Simulation summary

compound & space group & case & expt. & functional & remark & result \\
\hline
Mg$_{3}$RhPt$_{2}$ & P$\bar{3}$m1, #164 & neutral vacant Pt site (Va$_{\mathrm{Pt}}$) (site 2 of 3), 48-atom simulation cell, with respect to the elemental phases & - & BLYP & doubtful: it includes the strain energy of another functional's geometry & formation energy 1.41 eV \\
Ti$_{3}$Hf$_{2}$C$_{2}$N$_{3}$ & R$\bar{3}$m, #166 & neutral vacant C site (Va$_{\mathrm{C}}$), 40-atom simulation cell, with respect to the elemental phases & - & r²SCAN & - & formation energy 1.68 eV \\
Ca$_{2}$Co$_{2}$BC & Imma, #74 & - & - & OFR2 & - & density of states within about 0.4 eV of the Fermi level 0.490 states/eV per atom \\
PbSnSe$_{2}$ (11$\bar{2}$0) surface & R$\bar{3}$m, #166 & 6.4 Å thick & - & PBEsol & doubtful & work function 4.18 eV \\
HfIrGe & Pnma, #62 & - & band gap 0 eV (a metal, no gap) & HSE06 & - & computed band gap 0.00 eV \\
ordered Rb$_{0.5}$K$_{1.5}$NaAs (11$\bar{2}$0) surface & P3m1, #156 & 8.0 Å thick & - & r²SCAN & - & electron affinity 2.26 eV \\
tantalum(IV) telluride & P$\bar{6}$m2, #187 & two-dimensional crystal, 2-layer & - & LDA & - & cleavage energy 0.47 J/m² \\
Fe$_{2}$Co$_{2}$Ni (11$\bar{2}$0) surface & R3m, #160 & 6.2 Å thick & - & EAM (force field) & - & surface energy 2.02 J/m² \\
Mg$_{2}$IrSi$_{2}$ (1 0 0) surface & P4/mbm, #127 & 6.2 Å thick & - & HSE12s+SOC & - & density of states within about 0.2 eV of the Fermi level 0.385 states/eV per atom \\
InGaAlSb$_{3}$ & Pm, #6 & Cd-for-Al substitution (Cd$_{\mathrm{Al}}$) (site 2 of 2), site fraction 1/4 & - & r²SCAN & - & lattice constant a 7.705 Å; lattice constant b 4.450 Å; lattice constant c 11.00 Å; mean distance from the doped site to its 4 nearest neighbours 2.783 Å; change in volume per atom 0.966 % \\
Zr$_{2}$O & P$\bar{3}$1m, #162 & neutral vacant O site (Va$_{\mathrm{O}}$) (site 1 of 2), 27-atom supercell & - & r²SCAN+SOC & doubtful: the average over energy may be far from the value at the Fermi level itself, and can even change the other way & density of states within about 0.4 eV of the Fermi level 0.468 states/eV per atom \\
Bi$_{3}$GaO$_{6}$ & P2$_{1}$/c, #14 & S-for-O substitution (S$_{\mathrm{O}}$) (site 2 of 3), site fraction 1/24 & - & SevenNet-l3i5 (machine-learned potential) & - & substitution energy 1.69 eV \\
YCu$_{3}$P$_{2}$ & P$\bar{3}$m1, #164 & - & - & LDA & doubtful: it includes the strain energy of another functional's geometry & formation energy -0.62 eV per atom \\
tolovkite (IrSbS) & P2$_{1}$3, #198 & F-for-S substitution (F$_{\mathrm{S}}$), site fraction 1/8 & - & LDA & doubtful: it includes the strain energy of another functional's geometry & substitution energy 0.63 eV \\
HfNb2CN2 & I4mm & (110) surface, 6.7 Å film & - & PBEsol & - & density of states within about 0.2 eV of the Fermi level 0.386 states/eV per atom \\
CoAl2Si2 & C2/m & (010) surface, 7.3 Å film & - & LDA & - & work function 4.89 eV \\
Sb$_{2}$SeTe$_{2}$ & P2$_{1}$/m, #11 & two-dimensional crystal, 1 layer thick & - & rVV10 & - & electron affinity 4.69 eV \\
CsSrCaO6I & R3 & - & - & PBEsol & doubtful: two programs disagree under PBEsol & electron effective mass 0.66 electron masses \\
ZrSn$_{4}$S$_{7}$Se$_{3}$ & P3m1, #156 & - & - & MS0 & - & computed widest gap near the Fermi level 0.944 eV; computed gap between filled and empty levels 0.944 eV \\
CsCaMnCl$_{6}$ & C2, #5 & - & - & PBEsol & - & magnetic moment 0.44 μB per atom \\
IrNi$_{5}$ (10$\bar{1}$0) surface & P$\bar{6}$2m, #189 & 3.8 Å thick & - & HSE03 & doubtful: it includes the strain energy of another functional's geometry & surface energy 1.60 J/m² \\
ScNbPt$_{2}$Sn$_{2}$ (1 0 0) surface & Pmn2$_{1}$, #31 & 4.4 Å thick & - & rev-vdW-DF2 & - & ionization energy 4.40 eV \\
Ag$_{3}$BrI$_{2}$ (0 1 0) surface & Imm2, #44 & 6.7 Å thick & - & HSE06 & doubtful & surface energy 0.09 J/m² \\
V$_{5}$O$_{12}$ & P1, #1 & neutral vacant vanadium site (Va$_{\mathrm{V}}$) (site 4 of 5), 34-atom supercell & - & r²SCAN+rVV10 & doubtful: the cell, or its vacuum, may be too small for this result & net spin moment of the cell 3 μB; largest spin moment on one atom 1.860 μB \\
Sr$_{4}$Sb$_{2}$N & - & (100) surface slab, slab thickness of about 10 Å, surface indexed in the ordered cell & - & HSE06 & - & computed band gap 0.00 eV \\
FeCo$_{4}$Ge (1 0 0) surface & C2/m, #12 & 14.9 Å thick & - & HISS & doubtful: the cells may be in different spin or electronic states, so their differences needn't come from the stated change & work function 4.03 eV \\
pyrite-type platinum dinitride & - & Mn-for-Pt substitution (Mn$_{\mathrm{Pt}}$), Mn doping level: 25% & - & PBEsol+DMFT & - & largest lasting moment of a d shell in the paramagnet 3.299 μB; largest instantaneous moment of a d shell 3.496 μB \\
CsNaPH (11$\bar{2}$0) surface & P3m1, #156 & 10.2 Å thick & - & HISS & - & ionization energy 3.33 eV \\
Ti$_{4}$Pd$_{3}$Pt & Fmm2, #42 & - & - & r²SCAN & - & formation energy -0.68 eV per atom \\
CaZn & Pm-3m & (110) surface, 20.4 Å film & - & mBEEF & doubtful: it includes the strain energy of another functional's geometry & surface energy 0.70 J/m² \\
CuNbO3 & P-1 & (010) surface, 18.0 Å film & - & PBEsol & - & ionization energy 5.45 eV \\
indium orthovanadate-V & - & Cu-for-In substitution (Cu$_{\mathrm{In}}$), site fraction 1/4 & - & HSE06 & - & lattice constant a 4.629 Å; lattice constant b 5.625 Å; lattice constant c 4.885 Å; mean distance from the doped site to its 6 nearest neighbours 2.051 Å; change in volume per atom -2.821 % \\